When rhombohedral lithium orthotellurate (No. 148) (biaxial ε_∥ = +3.6%, (0001) plane) is calculated with DFT (PBE), the lattice constant a is 6.001 Å, the lattice constant c is 13.26 Å, the density is 3.195 g/cm³, the mean distance to the nearest neighbour is 1.975 Å, the shortest distance from Li to its first shell of neighbours is 1.985 Å and the longest distance from Li to its first shell of neighbours is 2.225 Å. As measured, unstrained Li6TeO6 (R-3) has a = 7.92, c = 6.964 Å (diffraction). When tetragonal Hf2Ag (No. 139) is calculated with DFT (PBEsol), the lowest optical phonon at the zone centre (negative if imaginary) is 109.7 cm⁻¹. We ran DFT (PBEsol) on monoclinic CuGaW2O8 (No. 3) (remark: doubtful) and found that its mean electronic relative permittivity is 10.43 and its long-wavelength refractive index (mean over directions) is 3.229. We ran DFT (PBEsol) on cubic BaPb3 (No. 221) (constrained to the CaPb3 lattice) and found that its mean distance to the nearest neighbour is 3.439 Å and its mean distance from the Ba site to its 12 nearest neighbours is 3.439 Å. When trigonal YSc2N3 (No. 164) is calculated with DFT (r2SCAN), the formation energy is -2.07 eV/atom. We ran DFT (PBEsol) on trigonal PbGe5C6 (No. 156) (constrained to the PbSi5C6 lattice) and found that its mean electron effective mass is 0.40 m_e. When hexagonal TaCo6Ge6 (No. 191) is calculated with DFT (PBEsol), the formation energy is -0.30 eV/atom. We ran PET-OMat-S (machine-learned potential) on orthorhombic ZrWMo2Si4 (No. 25) and found that its lowest optical phonon at the zone centre (negative if imaginary) is 56.17 cm⁻¹. We ran vdW-DF-C09 on hexagonal SnSeTe (No. 186) (under 0.5 GPa pressure) and found that its density of states within about 0.2 eV of the Fermi level is 0.619 states/eV per atom. We ran DFT (PBEsol) on tetragonal ZrVN2 (No. 123) (remark: not the ground state) and found that its net magnetic moment is 0.31 μB/atom. We ran PBE+D3(BJ) on trigonal AgSbOTe (No. 156) (under 4 GPa pressure) and found that its density of states within about 0.4 eV of the Fermi level is 0.414 states/eV per atom. When tetragonal GeSiS4 (No. 115) is calculated with DFT (LDA), the mean electron effective mass is 0.39 m_e. We ran DFT (LDA) on cubic Co2RuSi (No. 225) (constrained to the Co2MnSi lattice) and found that its mean distance to the nearest neighbour is 2.387 Å and its mean distance from the Ru site to its 8 nearest neighbours is 2.387 Å. We ran DFT (PBEsol) on NbMo2CN2 (P-6m2) (+1% biaxial strain in the (11-20) plane) and found that its lattice constant a is 2.913 Å, its lattice constant c is 8.531 Å, its density is 8.672 g/cm³, its mean distance to the nearest neighbour is 2.187 Å, its shortest distance from Mo to its first shell of neighbours is 2.180 Å and its longest distance from Mo to its first shell of neighbours is 2.193 Å. We ran DFT (PBE) on Bi3V3N8 (Pm) (-2.4% uniaxial strain along [100]) and found that its lattice constant a is 7.661 Å, its lattice constant b is 3.406 Å, its lattice constant c is 9.429 Å, its density is 6.391 g/cm³, its mean distance to the nearest neighbour is 1.939 Å and its shortest distance from Bi to its first shell of neighbours is 2.213 Å. When tetragonal SnSi4Ge5 (No. 119) (biaxial ε_∥ = -2.4%, (001) plane) is calculated with PET-OMat-S (machine-learned potential), the lowest optical phonon at the zone centre (negative if imaginary) is 51.58 cm⁻¹. When trigonal Ta2WMo2C5 (No. 156) ((0001) biaxial strain, ε_∥ = +3%, ε_⊥ = 0) is calculated with vdW-DF-C09, the density of states within about 0.2 eV of the Fermi level is 0.429 states/eV per atom. When trigonal WSSe (No. 156) is calculated with GFN1-xTB (tight binding), the volume is 17.9 Å³/atom. When tetragonal Mg2HfZrO6 (No. 123) is calculated with HSE03, the theoretical smallest direct gap is 2.311 eV. We ran MACE-MPA-0 (machine-learned potential) on orthorhombic BiP3Se2Te4 (No. 44) and found that its volume is 26.3 Å³/atom. We ran DFT (PBEsol) on tetragonal HfGeSi2O8 (No. 119) ((001) biaxial strain, ε_∥ = -3%, ε_⊥ = 0) and found that its mean distance to the nearest neighbour is 1.679 Å, its shortest distance from Hf to its first shell of neighbours is 1.990 Å and its longest distance from Hf to its first shell of neighbours is 2.252 Å. We ran HSE06@PBE on orthorhombic BiGaO3 (No. 74) and found that its theoretical band gap is 2.43 eV. We ran DFT (PBE) on cubic ZrRu3C (No. 221) (applied [001]–[110] shear of +1.5%) and found that its mean distance to the nearest neighbour is 2.211 Å, its shortest distance from Zr to its first shell of neighbours is 2.877 Å and its longest distance from Zr to its first shell of neighbours is 2.907 Å. We ran DFT (r2SCAN) on orthorhombic In2AlGaSb3As (No. 38) and found that its theoretical band gap is 0.26 eV.